compound & space group & system & expt. & theory & remark & result \\
\hline
RbCdSbCl6 & P312 & -1.2% biaxial strain in the (0001) plane & - & ωB97X & - & calculated bandgap energy 8.8 eV \\
As3 B4 Ga1 P1 Sb1 & P1, No. 1 & +1% biaxial strain in the (100) plane & - & DFT (r2SCAN) & - & average volume per atom 16 Å³ per atom \\
Hf5 Ti3 V4 Zr4 & I4mm, No. 107 & - & - & DFT-PBEsol & - & E$_{f}$ 0.1 eV atom⁻¹ \\
vacancy-ordered double perovskite cesium chlorostannate & - & - & optical gap = 4.4 eV (cubic vacancy-ordered perovskite, powder, optical absorption) & HSE06@PBE & - & calculated bandgap energy 4.0 eV \\
paramelaconite (Cu$_{4}$O$_{3}$) & - & +0.75% uniaxial strain along [100] & - & PBEsol+DMFT & - & long-time d-shell moment in the paramagnet (maximum over sites) 0.843 Bohr magnetons; largest instantaneous d-electron local moment 0.946 Bohr magnetons \\
C14H4Te12 & P-1 & - & - & HSE06+D3(BJ) & - & average volume per atom 19 Å³ per atom \\
V3GeN & Cmcm & - & - & DFT (r2SCAN) & - & electronic density of states near the Fermi level (within about 0.2 eV) 0.701 states/eV per atom \\
Ca2 N2 Ni1 & C2/m, No. 12 & -0.5% uniaxial strain along [010] & - & DFT (r2SCAN) & - & maximum first-shell bond length around nickel 1.896 angstrom \\
nickeline (nickel monoarsenide) & P6$_{3}$/mmc, No. 194 & -1.5% biaxial strain in the (10-10) plane & - & DFT (LDA) & - & softest optical mode frequency at q = 0 (negative if unstable) 116.2 cm⁻¹ \\
Cs2 Li2 O4 Rh1 & Immm, No. 71 & +3% biaxial strain in the (001) plane & - & DFT (r2SCAN) & - & a-axis lattice constant 3.620 angstrom; b-axis lattice constant 6.427 angstrom; unit-cell edge length c 13.09 angstrom; mass density 4.869 g/cm3; average nearest-neighbour interatomic distance 2.183 angstrom; shortest center-to-vertex distance in the Cs coordination polyhedron 3.119 angstrom \\
Ag1 Au1 K2 S2 & P$\bar{6}$m2, No. 187 & - & - & MACE-MPA-0 (machine-learned potential) & doubtful: the cell is unstable against strain in DFT & incompressibility 34 GPa \\
Co3 Zr1 & Pm$\bar{3}$m, No. 221 & - & - & EAM (force field) & - & average volume per atom 13 Å³ per atom \\
Hg4 Se2 Te3 Zn1 & I$\bar{4}$m2, No. 119 & - & - & SG4 & without LO-TO splitting & highest optical phonon frequency at Γ 181 cm⁻¹ \\
Ge4 Rh6 Y1 & P$\bar{6}$m2, No. 187 & - & - & DFT (r2SCAN) & - & mass density 9.777 g/cm3; average nearest-neighbour interatomic distance 2.520 angstrom; a-axis lattice constant 7.155 angstrom; unit-cell edge length c 3.819 angstrom; ⟨d⟩ from the Y site to its 12 NNs 3.108 angstrom \\
Ga2 Y9 Zn1 & Cmmm, No. 65 & - & - & DFT-PBEsol & - & calculated bandgap energy 0.0 eV \\
Ge20 H46 N2 O2 Zn2 & P$\bar{1}$, No. 2 & - & - & rVV10 & without LO-TO splitting & highest optical phonon frequency at Γ 2125 cm⁻¹ \\
Pd7Al & I4/mmm & -1.6% biaxial strain in the (001) plane & - & GFN1-xTB (tight binding) & - & average volume per atom 15 Å³ per atom \\
Ga1 In1 La4 N2 & P$\bar{6}$m2, No. 187 & - & - & DFT-PBEsol & - & mass density 6.692 g/cm3; average nearest-neighbour interatomic distance 2.761 angstrom; a-axis lattice constant 3.652 angstrom; unit-cell edge length c 16.50 angstrom; ⟨d⟩ from the La site to its 3 NNs 2.547 angstrom \\
As1 Ga1 N1 Sb1 & Pmm2, No. 25 & - & - & SCAN & doubtful: it includes the strain energy of another functional's geometry & E$_{f}$ 0.3 eV atom⁻¹ \\
Co5 Pd3 & R3m, No. 160 & at 2.5 GPa & - & DFT (r2SCAN) & - & change in cell volume -1.290 % \\
Ba2SnTe3 & C2/c & at 4.5 GPa & - & hybrid DFT (HSE06) & - & a-axis lattice constant 14.81 angstrom; b-axis lattice constant 6.649 angstrom; unit-cell edge length c 9.283 angstrom; mass density 5.937 g/cm3; average nearest-neighbour interatomic distance 3.166 angstrom; shortest center-to-vertex distance in the Sn coordination polyhedron 2.992 angstrom \\
Cd2Al2Te5 & P-3m1 & - & - & PBEsol+D3 & doubtful: it includes the strain energy of another functional's geometry & E$_{f}$ -0.3 eV atom⁻¹ \\
Y6ScInN8 & C2/m & -1% biaxial strain in the (001) plane & - & DFT-PBEsol & - & average volume per atom 13 Å³ per atom \\
As2 Mo2 P1 & Imm2, No. 44 & Imm2 order with 30% unlike pairs & - & optB88-vdW & - & calculated bandgap energy 0.0 eV \\
Cu4 Pd1 & P4$_{2}$/m, No. 84 & - & - & v2-sregTM & - & electronic density of states near the Fermi level (within about 0.4 eV) 0.320 states/eV per atom \\
Al2 Ni5 U1 & I4/mmm, No. 139 & - & - & hybrid DFT (HSE06) & - & electronic density of states near the Fermi level (within about 0.2 eV) 0.239 states/eV per atom; spin polarization near E$_{F}$ 0.18 %; largest atomic spin magnetic moment 1.766 Bohr magnetons \\
P2 Ru2 Y1 & P4/nmm, No. 129 & - & - & PET-OMat-S (machine-learned potential) & - & average volume per atom 16 Å³ per atom \\
GaAlBAs3 & Cm & - & - & DFT-PBEsol & - & average volume per atom 19 Å³ per atom \\
Mn1 Os1 Si2 & P2$_{1}$, No. 4 & - & - & DFT (r2SCAN) & - & mass density 9.681 g/cm3; average nearest-neighbour interatomic distance 2.389 angstrom; a-axis lattice constant 4.663 angstrom; b-axis lattice constant 4.745 angstrom; unit-cell edge length c 4.673 angstrom; lattice angle β of the conventional cell 91.12 ° \\
Cd1 Hg3 Se8 Zn4 & P3m1, No. 156 & - & - & AM05 & doubtful: it includes the strain energy of another functional's geometry & E$_{f}$ -0.5 eV atom⁻¹ \\
In2 O1 Sn1 & P6$_{3}$/mmc, No. 194 & - & - & DFT (r2SCAN) & - & electronic density of states near the Fermi level (within about 0.2 eV) 0.323 states/eV per atom \\
RbICl2 & P63/mmc & - & - & MACE-MPA-0 (machine-learned potential) & without LO-TO splitting & highest optical phonon frequency at Γ 308 cm⁻¹ \\